Computed values

Formula, Space group, System, Functional, Remark, Result, expt.
scheelite SrWO4, I41/a, -1.5% uniaxial strain along [110], r²SCAN, -, lattice constant c 11.98 Å; density 6.369 g/cm³; mean distance to the nearest neighbour 1.916 Å; shortest distance from W to its first shell of neighbours 1.783 Å; longest distance from W to its first shell of neighbours 1.787 Å; mean transverse strain 0.457 %, "unstrained SrWO4 (scheelite type, I41/a): a = 5.4, c = 11.91 Å; unstrained SrWO4 (scheelite, I41/a): density = 6.354 g/cm³"
BaPb3O4, I4mm, -0.75% strain applied along the [100] axis, r²SCAN, -, lattice constant c 10.10 Å; density 7.966 g/cm³; mean distance to the nearest neighbour 2.335 Å; shortest distance from Ba to its first shell of neighbours 2.549 Å; longest distance from Ba to its first shell of neighbours 2.549 Å; mean transverse strain 0.523 %, -
SiO2 (silicon dioxide), P-3m1, -, r2SCAN+D3(BJ), doubtful, lattice constant c 4.546 Å, -
scheelite-type calcium molybdate, I41/a, +1% equibiaxial strain in (110), HSE, -, lattice constant c 11.57 Å; density 4.168 g/cm³; mean distance to the nearest neighbour 1.881 Å; shortest distance from O to its first shell of neighbours 1.762 Å; longest distance from O to its first shell of neighbours 1.765 Å; strain normal to the (110) plane -0.724 %, "unstrained CaMoO4 (powellite, I41/a): density = 4.34 g/cm³; unstrained CaMoO4 (scheelite, I41/a): a = 5.226, c = 11.43 Å (298 K, X-ray diffraction)"
Y2TeSe, R3m, -1.5% uniaxial strain along [11-20], r²SCAN, -, lattice constant c 21.92 Å; density 6.045 g/cm³; mean distance to the nearest neighbour 2.905 Å; shortest distance from Y to its first shell of neighbours 2.819 Å; longest distance from Y to its first shell of neighbours 3.149 Å; mean transverse strain 0.403 %, -
CuAl2-type Ta2Ni, I4/mcm, +2% equibiaxial strain in (100), r²SCAN, -, lattice constant c 4.939 Å; density 14.75 g/cm³; mean distance to the nearest neighbour 2.570 Å; shortest distance from Ta to its first shell of neighbours 2.621 Å; longest distance from Ta to its first shell of neighbours 3.349 Å; strain normal to the (100) plane -1.862 %, "unstrained Ta2Ni (I4/mcm): a = 6.197, c = 4.86 Å (diffraction)"
HgInSe, P-6m2, -, r²SCAN, doubtful, lattice constant c 14.23 Å, -
BN (boron nitride), P-6m2, +1% strain applied along the [0001] axis, r2SCAN+rVV10, doubtful, lattice constant c 6.572 Å, "unstrained BN (α, hexagonal, P-6m2): a = 2.504, c = 6.661 Å"